Computed values

r2SCAN run on rock-salt SSc finished: E_form = -2.1 eV atom⁻¹; vs experiment: formation enthalpy = -413 kJ/mol (powder, 298 K, mass-loss Knudsen effusion)
r2SCAN run on Pd2ZnZr (121) in Pmmn finished: vacuum work function = 4.2 eV
RPBE run on PRuSc (210) in Pnma finished: RPBE molecular adsorption energy of N2 = -0.48 eV
r2SCAN+rVV10 run on InMoO4 in Cmmm finished: E_form = -2.0 eV atom⁻¹
the study of a defect (r2SCAN+rVV10, against HSE06's band edges) run on Au3CsK2Sb2 in R-3m, Li_i center finished: E_f(defect) at EF = (EV + EC)/2 for the most favorable chemical potentials = 0.51 eV, formation energy of the interstitial with the Fermi level at midgap, referenced to the pure element = -0.22 eV
r2SCAN run on In5MgZr2 in Pbam finished: mass per unit volume = 7.42 g/cc, E_compound − E_competing phases = 10 meV per atom, crystal binding energy relative to isolated atoms = 3.48 eV atom⁻¹, DOS at the Fermi level = 0.34 per eV per atom
HSE06 run on Au2Ca4O8Sr in I4/mmm finished: calculated minimum vertical gap between the valence and conduction bands = 2.98 eV, calculated Eg^SOC = 2.93 eV
HSE06 run on CdCsTbTe3 in Cmcm (remark: 4f levels left out) finished: calculated minimum vertical gap between the valence and conduction bands = 2.25 eV
r2SCAN+rVV10 run on As3In4Se in I-42m finished: relative area of the {001} form in the equilibrium morphology = 0.5 %
r2SCAN run on ordered TiGe0.0625Si1.9375 in C2 finished: E_form = -0.5 eV atom⁻¹
an optimally tuned hybrid (PBE-based) run on AlCdCuTe3 in Cm finished: SR exact-exchange weight from optimal tuning = 33.4 %, quadratic spread of the Wannier function used to tune the functional = 3.29 Å²
r2SCANh run on Ca7InO48Pd8Te8 in P1 (remark: the magnetic order is undecided) finished: magnetization M = 0.0 μB per atom